First-principles data

compound & symmetry & case & experiment & functional & result \\
\hline
TiPtS$_4$ & P3m1 & - & - & PBE+D3(BJ) & mass density 5.463 g cm⁻³; mean distance to the closest neighbouring atom 2.403 Å; lattice constant a 3.468 Å; c-axis lattice parameter 10.83 Å; mean bond length between the Ti site and its 6 nearest neighbours 2.435 Å \\
Bi$_4$PO$_4$Br & C2/m & - & - & DFT (PBEsol) & mass density 9.037 g cm⁻³; mean distance to the closest neighbouring atom 2.401 Å; lattice constant a 12.50 Å; length of lattice vector b 3.834 Å; c-axis lattice parameter 8.008 Å; angle between the a and c axes of the conventional cell 104.6 ° \\
Zr$_4$C$_3$Si & P6$_3$/mmc & - & - & r2SCAN meta-GGA & mass density 6.065 g cm⁻³; mean distance to the closest neighbouring atom 2.370 Å; lattice constant a 3.348 Å; c-axis lattice parameter 24.20 Å; mean radius of the first coordination shell around the zirconium site 2.343 Å \\
HgSc₂S₄ & P4̄2m & - & - & DFT (PBE) & mass density 3.670 g cm⁻³; mean distance to the closest neighbouring atom 2.478 Å; lattice constant a 5.760 Å; c-axis lattice parameter 5.711 Å; mean bond length between the Sc site and its 4 nearest neighbours 2.460 Å \\
BaAuAs & P63/mmc & - & a = 4.535, c = 9.027 Å (diffraction) & DFT (PBEsol) & mass density 8.439 g cm⁻³; mean distance to the closest neighbouring atom 2.899 Å; lattice constant a 4.536 Å; c-axis lattice parameter 9.038 Å; mean bond length between the Au site and its 3 nearest neighbours 2.619 Å \\
HfPb & Pm$\bar{3}$m & - & - & DFT (PBEsol) & mass density 14.17 g cm⁻³; mean distance to the closest neighbouring atom 3.085 Å; lattice constant a 3.562 Å; mean bond length between the Hf site and its 8 nearest neighbours 3.085 Å \\
Co & Fm$\bar{3}$m & - & density = 8.8 g/cm³ (fcc, 298 K), a = 3.55 Å (fcc (β), 293 K) & DFT (PBEsol) & mass density 9.322 g cm⁻³; mean distance to the closest neighbouring atom 2.458 Å; lattice constant a 3.476 Å; mean bond length between the Co site and its 12 nearest neighbours 2.458 Å \\
Sr$_2$InSbO$_6$ & P4/mmm & - & Sr2InSbO6 (cubic, Fm-3m): density = 6.34 g/cm³ & DFT (PBEsol) & mass density 6.150 g cm⁻³; mean distance to the closest neighbouring atom 2.150 Å; lattice constant a 4.077 Å; c-axis lattice parameter 8.248 Å; mean bond length between the Sr site and its 12 nearest neighbours 2.903 Å \\
PbSiS4 & I-4 & - & - & DFT (PBEsol) & mass density 3.958 g cm⁻³; mean distance to the closest neighbouring atom 2.192 Å; lattice constant a 5.690 Å; c-axis lattice parameter 9.423 Å; mean bond length between the Pb site and its 4 nearest neighbours 2.536 Å \\
GeGa$_2$Te$_4$ & I$\bar{4}$m2 & - & - & DFT (PBEsol) & mass density 6.498 g cm⁻³; mean distance to the closest neighbouring atom 2.792 Å; lattice constant a 5.728 Å; c-axis lattice parameter 11.26 Å; mean bond length between the Ga site and its 6 nearest neighbours 2.837 Å \\
Pb$_2$ZrSnO$_6$ & P4mm & at 7.5 GPa & - & DFT (PBEsol) & mass density 8.913 g cm⁻³; mean distance to the closest neighbouring atom 2.117 Å; shortest interatomic distance involving Pb 2.578 Å \\
periclase (MgO) & - & -1.5% uniaxial strain along [110] & unstrained MgO (magnesia, Fm-3m): density = 3.58 g/cm³ & DFT (PBE) & mass density 3.529 g cm⁻³; mean distance to the closest neighbouring atom 2.108 Å; min. O–1NN distance 2.108 Å; longest O bond length in the first coordination shell 2.134 Å; mean transverse strain ε$_{trans}$ 0.271 % \\
Ta2Te5 & I4/mmm & - & - & DFT (PBE) & mass density 4.706 g cm⁻³; mean distance to the closest neighbouring atom 2.649 Å; lattice constant a 7.396 Å; c-axis lattice parameter 12.90 Å; mean bond length between the Te site and its 2 nearest neighbours 2.671 Å \\
NiCuSn & P3m1 & - & - & DFT (PBEsol) & mass density 8.214 g cm⁻³; mean distance to the closest neighbouring atom 2.508 Å; lattice constant a 3.661 Å; c-axis lattice parameter 8.393 Å; mean bond length between the Sn site and its 12 nearest neighbours 2.986 Å \\
dhcp Al & P6$_3$/mmc & started as P63/mmc & Al (Fm-3m): density = 2.699 g/cm³ (99.996% Al) & DFT (PBE) & mass density 2.702 g cm⁻³; mean distance to the closest neighbouring atom 2.856 Å; lattice constant a 2.856 Å; c-axis lattice parameter 9.389 Å; shortest interatomic distance involving Al 2.856 Å \\
TiRh$_3$ & Pm$\bar{3}$m & - & density = 10.51 g/cm³, a = 3.821 Å (AuCu3 type) & DFT (PBE) & mass density 10.40 g cm⁻³; mean distance to the closest neighbouring atom 2.721 Å; lattice constant a 3.847 Å; mean bond length between the Rh site and its 12 nearest neighbours 2.721 Å \\